| Crystal | Symmetry | experiment | Theory | Remark | Formation enthalpy [eV/atom] |
|---|---|---|---|---|---|
| C15 YIr2 | Fd-3m | formation enthalpy = -178 kJ/mol, or -0.616 eV per atom (give or take 0.029, by direct-synthesis calorimetry) | PET-MAD (a learned potential that was trained on r2SCAN), at its own relaxed structure and not DFT's | - | -0.89 |
| beryllium iodide (BeI2) | I4_1/acd | BeI2 (phase not stated): formation enthalpy = -192.5 kJ/mol (298.15 K) | BEEF-vdW, with its ensemble's spread | - | -0.55 |
| thallium selenoiodide (Tl6SeI4) | P4/mnc | formation enthalpy = -609.7 kJ/mol (298 K, EMF) | hybrid DFT (HSE06) | - | -0.66 |
| cesium thiocyanate (CsSCN) | Pnma | formation enthalpy = -50 kcal/mol, or -0.542 eV/atom (298 K, thiocyanate) | PBE0 | - | -0.47 |
| tetragonal iron(II) selenide | - | formation enthalpy = -75.3 kJ/mol (298 K) | BLYP | it relaxed far from the starting structure | -0.36 |
| lanthanum hexaboride (LaB6) | Pm-3m | formation enthalpy = -400 kJ/mol (cubic hexaboride) | DFT (PBEsol) | - | -0.56 |
| LiSrBO3 | P21/c | - | vdW-DF2 | - | -2.96 |
| rock-salt sodium fluoride | Fm-3m | formation enthalpy = -576.6 kJ/mol, or -2.988 eV/atom (villiaumite) | RPBE | - | -2.63 |
| zinc-blende ZnTe | - | formation enthalpy = -119.3 kJ/mol (298 K) | LAK | - | -0.61 |
| zinc-blende cuprous bromide | - | formation enthalpy = -104.6 kJ/mol (298 K) | revTPSS | - | -0.06 |
| rubidium-intercalated graphite (RbC8) | - | formation enthalpy = -47.8 kJ/mol | vdW-DF2 | - | -0.03 |
| rock-salt strontia | Fm-3m | formation enthalpy = -590.4 kJ/mol (298 K) | vdW-DF-cx | - | -2.90 |
| Na2MnGe2Se6 | I4/mcm | - | SCAN | - | -0.71 |
| tetragonal zinc difluoride | - | formation enthalpy = -764.4 kJ/mol (298 K, fluorine bomb calorimetry) | DFT (PBEsol) | - | -2.29 |
| CsLu7S11 | Cmce | - | SCAN | - | -2.28 |
| wurtzite cadmium sulphide | - | formation enthalpy = -162 kJ/mol (α (hexagonal), 298 K) | r2SCANh | - | -0.84 |
| θ-iron carbide | - | formation enthalpy = 5 kcal/mol (298 K) | DFT (r2SCAN) | - | 0.16 |
| phenakite-type dilithium molybdate | - | formation enthalpy = -363.36 kcal/mol, or -2.251 eV/atom (298 K) | revPBE+D3 | - | -2.10 |
| PdIn | Pm-3m | formation enthalpy = -122.8 kJ/mol, or -0.6364 eV/atom (powder, 320 K, liquid-tin solution calorimetry) | DFT (r2SCAN) | - | -0.57 |
| vacancy-ordered double perovskite Rb2SnBr6 | Fm-3m | - | RPBE | - | -1.21 |
| Na2Te | Fm-3m | formation enthalpy = -351.3 kJ/mol, or -1.214 eV/atom (298 K) | LAK | - | -1.07 |
| YFe3 | R-3m | - | DFT (r2SCAN) | - | 0.01 |
| skutterudite CoAs3 | Im-3 | - | AM05 | - | -0.36 |
| Cu2MnIn | Fm-3m | - | vdW-DF3-opt2 | - | 0.09 |